Simulation summary

Ba4ZnO (space group Cmcm) / r²SCAN / V/N 45.1 Å³/atom
Y2AgSe (space group Cmcm) / r²SCAN / V/N 24.5 Å³/atom
K2Th2O5 (space group C2/m) / r²SCAN / V/N 20.0 Å³/atom
K16CoMo7O32 (space group Pm) / r2SCAN+U / V/N 17.9 Å³/atom
CuZnI3 (space group C2221) / r2SCAN+rVV10 / V/N 31.9 Å³/atom
Ba2HfS5 (space group P-1) / r²SCAN / V/N 26.9 Å³/atom
Li2MgNi3O8 (space group P63mc) / r²SCAN / V/N 9.2 Å³/atom
YAl3 (space group P63/mmc) / r²SCAN / V/N 19.3 Å³/atom
ordered Cs0.25Rb0.75VF3 (space group P63/mmc) / HSE06 / V/N 16.8 Å³/atom
K3SbSe3S (space group R3c) / r2SCAN+rVV10 / V/N 30.7 Å³/atom
Sr2Sc2O5 (space group C2/m) / r²SCAN / V/N 14.7 Å³/atom
ReB6O12 (space group P-1) / r²SCAN / V/N 10.5 Å³/atom
Nb2N3 (space group Immm) / r²SCAN / V/N 12.1 Å³/atom
Na2BaCrO5 (space group I4/mcm) / r²SCAN / V/N 14.8 Å³/atom
GaSnF7 (space group Imma) / r²SCAN / V/N 14.8 Å³/atom
CsTlZnB2O5 (space group P1) / r²SCAN / V/N 17.1 Å³/atom
ordered ZnTe0.5S0.5 (space group Cm) / r²SCAN / V/N 23.8 Å³/atom
Y3GaC (space group Pnma) / r²SCAN / V/N 22.7 Å³/atom
Sc3SbO7 (space group C2221) / PBEsol / V/N 11.4 Å³/atom
Mn2SnO6 (space group Pnma) / r2SCAN+U / V/N 11.1 Å³/atom
HfZrSe4 (space group P2/m) / r2SCAN+rVV10 / V/N 25.4 Å³/atom
SrSb(HTeO6)(OH)F (space group P21/c) / r²SCAN / V/N 12.4 Å³/atom
Yb3InO (space group Pm-3m) / revTPSS / V/N 21.3 Å³/atom
SiO2 (space group I222) / r2SCAN+rVV10 / V/N 18.6 Å³/atom; vs experiment: SiO2 (P3221): volume 12.56 Å³/atom (298 K, diffraction)
W2B3 (space group P-3m1) / r²SCAN / V/N 10.3 Å³/atom
KZr6Te2 (space group I4/mmm) / r2SCAN+rVV10 / V/N 25.1 Å³/atom
Mg2Zr3Sb3N (space group P63/mcm) / r²SCAN / V/N 19.7 Å³/atom
Na4Pt5H2 (space group P4/mnc) / r2SCAN+rVV10 / V/N 15.6 Å³/atom
Pt2FeIn (space group P4/mmm) / r²SCAN / V/N 15.9 Å³/atom
Zr5Os4 (space group I-43m) / r²SCAN / V/N 18.2 Å³/atom
Y4O3N2 (space group Cmcm) / r²SCAN / V/N 14.2 Å³/atom
ZrAgH (space group P4/nmm) / r²SCAN / V/N 14.1 Å³/atom